First-principles data

* hexagonal ZnTe in P6_3mc, no. 186: DFT (PBE) (remark: without LO-TO splitting) ω_max(Γ) 186 cm⁻¹ [measured: ZnTe (zinc blende, F-43m): highest zone-centre phonon = 177 cm⁻¹ (single crystal, 300 K, off-resonance Raman)]
* tetragonal InLiO in P4/mmm, no. 123, under 7.5 GPa: DFT (PBEsol) a-axis lattice constant 2.882 Å, lattice parameter c 4.393 Å, crystallographic density Dx 6.270 g/cc, avg. NN distance rNN 2.091 Å, minimum first-shell distance around In 2.196 Å, distance from indium to the furthest atom in its first coordination sphere 2.196 Å
* orthorhombic ordered Ge0.5Si0.5O2 in Cmmm, no. 65, (100)-plane biaxial strain: +1%: DFT (PBEsol) distance from silicon to the furthest atom in its first coordination sphere 1.815 Å, strain component in the direction normal to (100) -0.355 %
* cubic Pd3Fe in Pm-3m, no. 221, cell parameters taken from Ni3Fe: PET-OMat-S (machine-learned potential) longitudinal sound velocity vl (polycrystalline) 8.068 km s⁻¹, aggregate shear-wave velocity VS 3.670 km s⁻¹, θD from the mean sound velocity 553.7 K